First-principles data

Compound; Space group; System; experimental value; Theory; Remark; Result
GaN; -; interstitial zinc diffusion, q=+2; -; RPA+ on HSE06's orbitals; this method missed its lab check; migration barrier (within the (0 0 1) plane) 1.23 eV
inverse spinel Zn2SnO4; No. 91; V_Zn migration, ion charge: 2, path: the easiest that leads in all three directions; -; r2SCAN on a learned potential's paths; -; migration barrier in all three directions 1.79 eV
weberite-type Ca2Sb2O7; -; hydrogen interstitial; -; hybrid DFT (HSE06); further charges may be stable; "transition level above valence band (+1/0) 3.76 eV; transition level below conduction band (+1/0) 0.02 eV"
(001) Sr2FeSbO6 surface; No. 87; terminated by FeSbO4 over Sr2O2, from the bulk band edges; -; hybrid DFT (HSE06); -; electron affinity 3.0 eV
Mg6SnO8; No. 225; neutral tin-site vacancy, Sn-rich; -; DFT (r2SCAN); -; formation energy 9.6 eV
SiS2; No. 14; hydrogen interstitial; -; hybrid DFT (HSE06); -; "transition level above valence band (+1/-1) 2.42 eV; transition level below conduction band (+1/-1) 1.66 eV"
(100) V7S8 surface; No. 2; terminated by 2 S over 4 V, 2 S, 2 S and 2 V; -; DFT (r2SCAN); -; work function 4.6 eV
Cd4TeSe3; No. 215; neutral tellurium-site vacancy, Te-rich; -; r2SCAN+rVV10; -; formation energy 2.6 eV
RbPaS3; No. 221; rubidium interstitial; -; hybrid DFT (HSE06); further charges may be stable; "transition level above valence band (+1/0) 1.55 eV; transition level below conduction band (+1/0) 0.58 eV"
Na3AgO2; Ibam; interstitial O; -; r2SCAN with HSE06 band edges; further charges may be stable; "transition level above valence band (0/-1) 0.93 eV; transition level below conduction band (0/-1) 1.34 eV"
(001) brookite TiO2 surface; -; terminated by O over O and Ti, from the bulk band edges; TiO2 (P42/mnm): ionisation energy = 7.57 eV (single crystal, (001) face, UPS work function plus XPS valence-band edge); DFT (r2SCAN); -; ionization energy 7.6 eV
Rb2AgCl3; Pnma; (100) surface, ending in Rb over Cl (out of AgCl), Rb, Cl, Ag (out of AgCl) and Cl; -; r2SCAN+rVV10; -; surface energy 0.3 J/m2
(210) NbCoSi surface; No. 62; terminated by Si over Nb; -; DFT (r2SCAN); -; tensile surface stress averaged over directions 2.8 N/m
SrSb2F12; No. 2; chromium-for-antimony substitution; -; DD-RSH-CAM; -; "transition level above valence band (+1/0) 1.33 eV; transition level below conduction band (+1/0) 10.22 eV; transition level above valence band (0/-1) 4.60 eV; transition level below conduction band (0/-1) 6.94 eV; transition level above valence band (-1/-2) 7.90 eV; transition level below conduction band (-1/-2) 3.65 eV"
inverse spinel Mg2SnO4; No. 74; lithium-for-magnesium substitution, site 4e at 0 0.25 0.64; -; r2SCAN with HSE06 band edges; further charges may be stable; "unpaired electrons (charge 0) 1; unpaired electrons (charge -1) 0.00"
BeZnSi2P4; No. 82; beryllium-site vacancy; -; r2SCAN with HSE06 band edges; further charges may be stable; "transition level above valence band (+2/-1) 0.49 eV; transition level below conduction band (+2/-1) 1.48 eV; transition level above valence band (-1/-2) 0.69 eV; transition level below conduction band (-1/-2) 1.28 eV"
cubic Y2O3; -; germanium-zirconium pair (Ge_Y–Zr_Y); -; DFT (r2SCAN); -; "transition level above valence band (+2/0) 2.57 eV; transition level above valence band (0/-1) 4.00 eV; transition level above valence band (-1/-2) 4.34 eV"
Zn0.5Mn0.5S; F-43m; random alloy; -; DFT (r2SCAN); -; "mean nearest neighbour distances (Zn–S) 2.34 Å; mean nearest neighbour distances (Mn–S) 2.40 Å"
In2(CN2)3; No. 167; sulfur-for-nitrogen substitution, in equilibrium with the phases into which the crystal would decompose; -; r2SCAN with HSE06 band edges; further charges may be stable; "formation energy with Fermi level at valence band top (charge +1) 0.36 eV; formation energy with Fermi level at valence band top (charge -1) 6.12 eV"
SrBi2O6; P-31m; Bi vacancy, in equilibrium with the phases into which the crystal would decompose; -; r2SCAN with HSE06 band edges; -; "formation energy with Fermi level at valence band top (charge +3) -0.71 eV; formation energy with Fermi level at valence band top (charge +2) 0.32 eV; formation energy with Fermi level at valence band top (charge 0) 4.32 eV; formation energy with Fermi level at valence band top (charge -1) 7.31 eV; formation energy with Fermi level at valence band top (charge -2) 10.50 eV"
Sc5TaC4; No. 12; -; -; DFT (r2SCAN); -; "nearest neighbours (Sc–C) 2.23 Å; nearest neighbours (Ta–C) 2.26 Å"
(001) ZnSn2O5 surface; No. 63; terminated by ZnO over O, from the bulk band edges; -; hybrid DFT (HSE06); -; electron affinity 3.9 eV
SrNH; No. 62; carbon-for-nitrogen substitution; -; r2SCAN with HSE06 band edges; -; "unpaired electrons (charge +3) 0.00; unpaired electrons (charge +2) 1; unpaired electrons (charge +1) 0.00; unpaired electrons (charge 0) 1; unpaired electrons (charge -1) 0.00"
(100) Y5Rh2O12 surface; No. 12; terminated by 2 Y over 2 O; -; DFT (r2SCAN); -; work function 3.5 eV